Simulation summary

compound & space group & system & theory & remark & result & observed \\
\hline
Al1 Nb8 & Fmmm & - & DFT (PBEsol) & - & density of states within about 0.2 eV of the Fermi level 0.989 states/eV per atom; shear modulus (Hill average) 53.53 GPa; Young's modulus (Hill average) 145.8 GPa; Poisson's ratio (Hill average) 0.362; longitudinal speed of sound in a polycrystal 5.497 km/s; transverse speed of sound in a polycrystal 2.556 km/s & - \\
Sb3Ga2N4As & R3m & on the lattice of In3Ga2N4As & HSE12s & doubtful & density of states within about 0.2 eV of the Fermi level 0.169 states/eV per atom & - \\
YIn2Te2S2 & Cm & - & DFT (r2SCAN) & - & density of states within about 0.2 eV of the Fermi level 0.296 states/eV per atom & - \\
Ru2Cu2Zn3Cd & Fmmm & +2% biaxial strain in the (001) plane & WC & - & density of states within about 0.2 eV of the Fermi level 0.461 states/eV per atom & - \\
As1 Ba1 F1 & Cmcm & -1% biaxial strain in the (001) plane & SG4 & doubtful & density of states within about 0.2 eV of the Fermi level 0.154 states/eV per atom & - \\
Ca1 Ga1 Ir2 Y1 & Imm2 & - & HISS & - & density of states within about 0.2 eV of the Fermi level 0.391 states/eV per atom; shear modulus (Hill average) 48.35 GPa; Young's modulus (Hill average) 127.5 GPa; Poisson's ratio (Hill average) 0.319; longitudinal speed of sound in a polycrystal 4.336 km/s; transverse speed of sound in a polycrystal 2.237 km/s & - \\
Al3 Ti1 & P4/mmm & - & hybrid DFT (HSE06) & - & density of states within about 0.2 eV of the Fermi level 0.625 states/eV per atom; mean Fermi velocity 4.161 10⁵ m/s & - \\
Mo1 Ni2 & Fd$\bar{3}$m & on the lattice of NbNi2 & DFT (LDA) & - & density of states within about 0.2 eV of the Fermi level 1.452 states/eV per atom; largest spin moment on one atom 0.000 μB & - \\
Be2 Cu1 & Fd$\bar{3}$m & - & SCAN & - & density of states within about 0.2 eV of the Fermi level 0.142 states/eV per atom & - \\
Ge1 Si1 Sn1 & C2/m & -0.8% biaxial strain in the (100) plane & DFT (PBEsol) & - & density of states within about 0.2 eV of the Fermi level 0.039 states/eV per atom; energy relative to the unstrained cell 1.413 meV/atom; mean in-plane stress, positive in tension -1.121 GPa & - \\
Ge6 Pd1 Pt1 Sr2 & Amm2 & - & hybrid DFT (HSE06) & - & density of states within about 0.2 eV of the Fermi level 0.301 states/eV per atom & - \\
Cr1 Nb4 & I4/m & - & HSEsol & - & density of states within about 0.2 eV of the Fermi level 0.949 states/eV per atom & - \\
Ge1 Re1 Rh1 Ru1 & F$\bar{4}$3m & - & DFT (r2SCAN) & - & density of states within about 0.2 eV of the Fermi level 1.781 states/eV per atom; mean Fermi velocity 1.811 10⁵ m/s & - \\
MoP2 & Cmc21 & -0.5% uniaxial strain along [100] & LAK & - & density of states within about 0.2 eV of the Fermi level 0.151 states/eV per atom & - \\
Ga2 Zr1 & Cmcm & - & DFT (r2SCAN) & - & density of states within about 0.2 eV of the Fermi level 0.531 states/eV per atom & - \\
C1 Ge2 Sn3 & I$\bar{4}$m2 & -1% uniaxial strain along [001] & DFT (PBEsol) & - & density of states within about 0.2 eV of the Fermi level 0.163 states/eV per atom; energy relative to the unstrained cell 0.510 meV/atom; uniaxial stress, positive in tension -0.673 GPa & - \\
Fe1 Ga1 Rh1 Zr1 & F$\bar{4}$3m & - & DFT (LDA) & - & density of states within about 0.2 eV of the Fermi level 0.159 states/eV per atom; mean Fermi velocity 3.004 10⁵ m/s & - \\
Pt & - & +2.25% biaxial strain in the (111) plane, other dimensions held & optB86b-vdW & - & density of states within about 0.2 eV of the Fermi level 1.956 states/eV per atom; mean Fermi velocity 3.899 10⁵ m/s; Drude plasma energy (mean over directions) 8.294 eV; Drude plasma energy (in the basal plane) 8.164 eV; Drude plasma energy (along c) 8.547 eV; resistivity times mean free path, ρλ (mean over directions) 3.713 10⁻¹⁶ Ω m² & unstrained Pt (Fm-3m): plasma energy 5.15 eV (Drude fit by eye to infrared optical constants); unstrained Pt (fcc, Fm-3m): plasma energy 5.15 eV (optical) \\
In1 Y5 & P4/mmm & - & DFT (PBEsol) & - & density of states within about 0.2 eV of the Fermi level 1.268 states/eV per atom; shear modulus (Hill average) 26.51 GPa; Young's modulus (Hill average) 66.92 GPa; elastic constant C11 79.29 GPa; elastic constant C12 19.78 GPa; elastic constant C13 39.90 GPa & - \\
Ca1 Co2 Si2 & I4/mmm & +2.4% biaxial strain in the (001) plane & WC & - & density of states within about 0.2 eV of the Fermi level 0.569 states/eV per atom & - \\
Cu2 In1 Pt1 & P4/mmm & - & DFT (PBEsol) & - & density of states within about 0.2 eV of the Fermi level 0.383 states/eV per atom; mean Fermi velocity 6.995 10⁵ m/s; shear modulus (Hill average) 52.82 GPa; Young's modulus (Hill average) 143.2 GPa; elastic constant C11 225.9 GPa; elastic constant C12 143.3 GPa & - \\
Hf6Ga2C & P4/mmm & - & PBEsol+SOC & - & density of states within about 0.2 eV of the Fermi level 0.781 states/eV per atom & - \\
Ag2 Ca1 In1 S4 & I$\bar{4}$2m & - & HSEsol & - & density of states within about 0.2 eV of the Fermi level 0.143 states/eV per atom & - \\
Ti2TaW3 & P3m1 & - & DFT (r2SCAN) & - & density of states within about 0.2 eV of the Fermi level 0.964 states/eV per atom; Drude plasma energy (mean over directions) 5.006 eV; Drude plasma energy (in the basal plane) 4.923 eV; Drude plasma energy (along c) 5.166 eV; resistivity times mean free path, ρλ (mean over directions) 8.882 10⁻¹⁶ Ω m²; resistivity times mean free path, ρλ (in the basal plane) 8.762 10⁻¹⁶ Ω m² & - \\